SCAN+rVV10 run on silver selenate [Fddd] finished: calculated band-gap energy = 0.55 eV
LAK run on titanium(IV) nitride [R-3m], at the lattice parameters of Zr₃N₄ (remark: doubtful: so small a gap may close between the k-points) finished: calculated band-gap energy = 0.07 eV; vs lab value: unstrained Ti3N4 (phase not stated): optical gap 0.93 eV
HSE06 run on Na3As-type sodium phosphide finished: calculated band-gap energy = 1.14 eV
HSE06 run on lanthanum indate [P6₃/mmc], -2.4% equibiaxial strain in (0001) (remark: doubtful: the k-points may have missed a band edge, or a crossing of bands) finished: calculated band-gap energy = 3.74 eV
HSEsol run on Mg₂CuPt₃Zn₆ [Imm2] finished: calculated band-gap energy = 0.00 eV
LDA run on Ga₅P₃As₂ [Imm2] finished: calculated band-gap energy = 1.12 eV; vs lab value: GaAs0.4P0.6 (alloy, F-43m): band gap 2.1 eV (300 K)
HSE06 run on Be2CdZnO4 [P3m1] finished: calculated band-gap energy = 1.90 eV
DD-RSH-CAM run on Y2ScInN4 [I4/mmm], at 9 GPa finished: calculated band-gap energy = 1.74 eV
HSE06 run on CsBaSb [P4/nmm] finished: calculated band-gap energy = 1.55 eV
r²SCAN run on K₃TaSeTe₃ [R3m], under uniaxial strain of +0.8% in the [1-100] direction finished: calculated band-gap energy = 1.61 eV
r²SCAN run on Al₄NP₃ [P-4m2] finished: calculated band-gap energy = 1.46 eV
HSE06 run on RbNaMg₂As₂ [P4mm] finished: calculated band-gap energy = 1.49 eV
r²SCAN run on MgY₄Se₇ [Cm], under uniaxial strain of +1% in the [010] direction (remark: doubtful: this method may have relaxed the cell to another structure than the given one) finished: calculated band-gap energy = 1.07 eV
TASK run on manganese metasilicate [Pmma], at the lattice parameters of CuSiO₃ finished: calculated band-gap energy = 2.79 eV
PBEsol+SOC run on La₂PdZnO₆ [R-3] finished: calculated band-gap energy = 1.47 eV
HSE06 run on chalcopyrite CdSiAs2 [I-42d] finished: calculated band-gap energy = 1.43 eV; vs lab value: band gap 1.55 eV (chalcopyrite)
r²SCAN run on β-germanium nitride [P6₃/m] finished: calculated band-gap energy = 2.61 eV
r2SCAN+rVV10 run on HfMnFeP₂ [F222] finished: calculated band-gap energy = 0.00 eV
HSE06 run on Ba3Cu2O5 [Immm] finished: calculated band-gap energy = 0.00 eV
HISS run on CaMgSc₄In₆ [C2/m] finished: calculated band-gap energy = 0.00 eV
DD-r2SCANH run on Sr3Sc2O6 [I4/mmm], on the lattice of Sr3Al2O6 finished: calculated band-gap energy = 5.07 eV
r²SCAN run on SrIrNiP2 [I-4m2] finished: calculated band-gap energy = 0.00 eV
GW (G₀W₀@HSE06) run on C₂HgN₂S₂ [P2₁/c], at the lattice parameters of C₂HgN₂Se₂ finished: calculated band-gap energy = 5.38 eV
r²SCAN run on Y2Sc [Cmcm] finished: calculated band-gap energy = 0.00 eV
PBEsol+DMFT run on NbSe₄ [P4/mcc] finished: calculated band-gap energy = 0.00 eV
revTPSS run on LaNi₄Cu [F-43m] finished: calculated band-gap energy = 0.00 eV; vs lab value: LaNi4Cu (Haucke compound, P6/mmm): band gap 0 eV (a metal, no gap)
HSE06 run on Ba2AuO2Br [R-3m] finished: calculated band-gap energy = 3.53 eV
MVS run on Co2NbSi3 [P-4m2] finished: calculated band-gap energy = 0.00 eV
rSCAN run on TaNiP [P-6m2], on the lattice of HfNiP finished: calculated band-gap energy = 0.00 eV
r2SCAN0 run on NaLi₂YAs₂ [P-3m1] finished: calculated band-gap energy = 1.74 eV
LDA run on Sb₂Se₂Te [R-3m], shear strain of +4.5% between the [11-20] and [0001] directions finished: calculated band-gap energy = 0.36 eV
WC run on BeZnS₂ [P-4m2] finished: calculated band-gap energy = 2.97 eV